Compound; Space group; System; experimental value; Functional; Remark; Result
rhombohedral Cd4SSeTe2; R3m; +1.5% isotropic strain within the (0001) plane; -; PET-OMat-S+D3(BJ) (machine-learned potential); -; V/N 31.2 A^3/atom
rhombohedral Gd2MnAlO6; R-3; -; -; DFT-PBE; -; V/N 11.1 A^3/atom
scheelite-type yttrium arsenate; -; -; -; DFT-PBEsol; -; static εr 13.4
trigonal SrCdSnH2; P3m1; -; -; DFT-r2SCAN; -; ΔEf -0.36 eV per atom
Ir2GeSi2; I4/mmm; +0.75% biaxial strain in the (001) plane; -; DFT-PBEsol; -; ε⊥ (normal to the (001) plane) -0.652 %
hexagonal ordered W0.5Mo0.5S2; P-6m2; +1.5% isotropic strain within the (0001) plane; -; DFT (LDA); -; electron effective mass m* 0.63 m_0
trigonal lanthanum gadolinium oxide; P3m1; +2% isotropic strain within the (0001) plane; -; r2SCAN+rVV10; -; magnetic moment per atom 1.40 μB per atom
hcp potassium; -; -; K (Im-3m): density 0.862 g/cm³ (at STP); DFT-PBEsol; -; "calculated density 0.915 g/cm^3; average nearest-neighbor distance 4.608 Å; a 4.608 Å; unit-cell parameter c 7.717 Å; minimum K–neighbor distance d_min 4.608 Å"
cubic BaCaZrTiO6; F-43m; in the unit cell of SrCaZrTiO6; -; DFT-PBE; -; "average nearest-neighbor distance 2.145 Å; average distance from the Ba site to its 12 nearest neighbors 2.848 Å"
rutile (titanium dioxide); -; -1.2% isotropic strain within the (001) plane; unstrained TiO2 (P42/mnm): volume 10.41 Å³/atom (diffraction); DFT-PBEsol; -; V/N 10.2 A^3/atom
monoclinic ordered In0.4Ga0.6As; C2; -; -; DFT-PBEsol; -; ΔEf -0.26 eV per atom
MoSTe; R3m; +1% uniaxial strain along [1-100]; -; rVV10; -; lowest optical phonon frequency at Γ (imaginary shown as negative) 152.3 cm-1
hexagonal-diamond Ge; P63/mmc; -; Ge (Fd-3m): volume 22.64 Å³/atom (298 K, diffraction); GFN1-xTB (tight binding); -; V/N 24.3 A^3/atom
rhombohedral IrCu6Al; R-3m; -; -; WC; doubtful: it includes the strain energy of another functional's geometry; ΔEf 0.02 eV per atom
trigonal Ge6O; P-31m; under 10 GPa; -; DFT-PBEsol; doubtful; unit-cell parameter c 4.618 Å
BiCu3S3; R-3; +0.8% biaxial strain in the (0001) plane; -; DFT-PBEsol; -; ε⊥ (normal to the (0001) plane) -0.696 %
hexagonal SrSn2; P6/mmm; -; -; DFT-PBEsol; -; "density of states N(E) averaged over approximately EF ± 0.2 eV 0.478 states/eV per atom; elastic modulus C11 46.43 GPa; elastic modulus C12 58.96 GPa; elastic modulus C13 19.05 GPa; elastic modulus C33 33.41 GPa; elastic modulus C44 16.56 GPa"
tetragonal GaH2F; P4/mmm; -; -; PW91; -; V/N 12.0 A^3/atom
Sr2PbGeO6; P4/mmm; on the lattice of Sr2PbSnO6; -; DFT-PBEsol; doubtful; density of states N(E) averaged over approximately EF ± 0.2 eV 0.157 states/eV per atom
trigonal Ta2WMoSe8; P3m1; +3% biaxial strain parallel to (0001), zero out-of-plane strain; -; PBE+D3(BJ); -; "energy difference ΔE with respect to the unstrained lattice 23.44 meV per atom; mean biaxial stress (tension positive) 5.890 GPa"
monoclinic VWSi4; C2/m; +1% isotropic strain within the (001) plane; -; DFT-PBE; -; "maximum first-shell bond length around vanadium 2.646 Å; ε⊥ (normal to the (001) plane) -0.596 %"
tetragonal PZT 50/50; P4mm; -3% axial strain in the [110] direction; "PbZr0.5Ti0.5O3 (alloy, P4mm): refractive index 2.54 (film, ellipsometry at 633 nm); PbZr0.5Ti0.5O3 (perovskite, P4mm): electronic permittivity 5.64 (film, spectroscopic ellipsometry)"; DFT-PBEsol; -; "lowest optical phonon frequency at Γ (imaginary shown as negative) 35.98 cm-1; one-third of the trace of the high-frequency dielectric tensor 6.622; static refractive index n(0) averaged over directions 2.573"
rhombohedral InGaAl2P4; R3m; -1% isotropic strain within the (0001) plane; -; DFT-PBEsol; without LO-TO splitting; highest-frequency Γ mode without LO–TO splitting 461 cm-1
tetragonal TiSi3C4; P-4m2; -; -; DFT-PBEsol; -; "a 3.127 Å; unit-cell parameter c 8.982 Å; calculated density 3.406 g/cm^3; average nearest-neighbor distance 1.907 Å"